Calculated properties

Crystal  Symmetry  System  Functional  Remark  Result  observed
cubic LaAlO3  -  +1% uniaxial strain along [110]  r2SCAN  doubtful  harmonic mean of the directional hole effective masses 0.965 m_e  -
Li2PdSe2  Immm  -  r2SCAN  doubtful  harmonic mean of the directional hole effective masses 1.146 m_e  -
monoclinic ordered Ge2.5Si0.5N4  Pm, #6  -  rev-vdW-DF2  doubtful  harmonic mean of the directional hole effective masses 6.668 m_e  -
h-BN  P63/mmc  -  rev-vdW-DF2  doubtful  harmonic mean of the directional hole effective masses 0.953 m_e  -
α-AlNaO2  -  -  GLLB-SC  doubtful  harmonic mean of the directional hole effective masses 1.339 m_e  -
orthorhombic ZnGeN2  Pna21, #33  +3% biaxial strain in the (001) plane  PBEsol  -  harmonic mean of the directional hole effective masses 0.379 m_e; average in-plane stress (σxx + σyy)/2 (tensile > 0) 10.60 GPa  -
ceria (CeO2)  Fm-3m  -  r2SCAN+rVV10  -  harmonic mean of the directional hole effective masses 1.381 m_e; Hill shear modulus 81.12 GPa; E_VRH 214.0 GPa; single-crystal elastic constant C11 367.3 GPa; single-crystal elastic constant C12 111.7 GPa  shear modulus 82.7 GPa (cubic fluorite, ceramic, ultrasonic shear sound speed and XRD density), Young's modulus 200 GPa (ceramic, 297 K), C11 403 GPa (Brillouin scattering), C12 105 GPa (fluorite, single crystal, 298 K)
InB3N4  Imm2  -  GFN1-xTB (tight binding)  doubtful  harmonic mean of the directional hole effective masses 1.468 m_e  -
TiSiO4  Cmmm  -  r2SCAN  -  harmonic mean of the directional hole effective masses 1.730 m_e  -
orthorhombic SnSi2O6  C222, #21  -  LDA  doubtful  harmonic mean of the directional hole effective masses 2.015 m_e  -
trigonal Be3CdS3Se  P3m1, #156  -  GLLB-SC  -  harmonic mean of the directional hole effective masses 0.774 m_e  -
CuPt-type In0.5Al0.5P  -  -  r2SCAN  -  harmonic mean of the directional hole effective masses 0.284 m_e  -
HfSiGeO6  P2  -  PBE  doubtful  harmonic mean of the directional hole effective masses 2.646 m_e  -
tetragonal AgInSi2O6  I-42m, #121  -  revTPSS  doubtful: the gap is so narrow that the bands may be inverted  harmonic mean of the directional hole effective masses 1.286 m_e  -
trigonal InCu2ScO4  P-3m1, #164  -  PBE  doubtful  harmonic mean of the directional hole effective masses 2.869 m_e  -
cubic WNiPb2O6  Fm-3m, #225  +1% uniaxial strain along [001]  PBEsol  doubtful  harmonic mean of the directional hole effective masses 0.714 m_e  -
tetragonal TaScSr2O6  P4/mmm, #123  -  PBEsol  doubtful  harmonic mean of the directional hole effective masses 1.518 m_e  -
cubic AlSrLi3Te4  P-43m, #215  -1% biaxial strain in the (001) plane  r2SCAN  -  harmonic mean of the directional hole effective masses 0.819 m_e  -
monoclinic ZnCd2MgTe4  Cm, #8  -  PBE  -  harmonic mean of the directional hole effective masses 0.216 m_e  -
trigonal ordered Ga0.625Al0.375N  P3m1, #156  -  PBE  -  harmonic mean of the directional hole effective masses 0.670 m_e  -
rhombohedral GePtF6  R-3m, #166  -  GLLB-SC  doubtful  harmonic mean of the directional hole effective masses 4.833 m_e  -
rhombohedral Be2KBO3F2  R32, #155  -  PBEsol  -  harmonic mean of the directional hole effective masses 2.676 m_e  -
trigonal AlBaSiH  P3m1, #156  +1% biaxial strain in the (0001) plane, other dimensions held  rSCAN  -  harmonic mean of the directional hole effective masses 0.722 m_e  -
monoclinic ordered Mg0.5Cd0.5Cl2  P2/m, #10  -  PBE+D3(BJ)  doubtful  harmonic mean of the directional hole effective masses 1.957 m_e  -
monoclinic Ga8P3As3Sb2  Pm, #6  -  r2SCAN  -  harmonic mean of the directional hole effective masses 0.138 m_e  -
monoclinic NbTaLa2O8  C2, #5  -  r2SCAN  doubtful  harmonic mean of the directional hole effective masses 1.949 m_e  -
trigonal SnSi5C6  P3m1, #156  -1.6% biaxial strain in the (0001) plane  PBE  -  harmonic mean of the directional hole effective masses 0.615 m_e; energy difference ΔE with respect to the unstrained lattice 9.564 meV atom⁻¹; average in-plane stress (σxx + σyy)/2 (tensile > 0) -8.572 GPa  -
T1-phase NaNbO3  Cmcm  -4.5% biaxial strain in the (001) plane  PBEsol  doubtful  harmonic mean of the directional hole effective masses 2.159 m_e  -
beta-Si3N4  P63/m  +1% biaxial strain in the (10-10) plane, other dimensions held  GFN1-xTB (tight binding)  -  harmonic mean of the directional hole effective masses 1.691 m_e; energy difference ΔE with respect to the unstrained lattice 3.197 meV atom⁻¹; average in-plane stress (σxx + σyy)/2 (tensile > 0) 4.432 GPa  -
tetragonal NbBa2ScO6  P4/mmm, #123  +1.5% biaxial strain in the (001) plane  PBEsol  doubtful  harmonic mean of the directional hole effective masses 1.562 m_e  -
orthorhombic Nb2O5  Cmmm, #65  +1% uniaxial strain along [001]  PBEsol  -  harmonic mean of the directional hole effective masses 2.074 m_e; energy difference ΔE with respect to the unstrained lattice 2.687 meV atom⁻¹; uniaxial tensile stress (negative in compression) 6.201 GPa  -
trigonal Sc2S2Se  P-3m1, #164  -  RPBE  doubtful  harmonic mean of the directional hole effective masses 1.188 m_e  -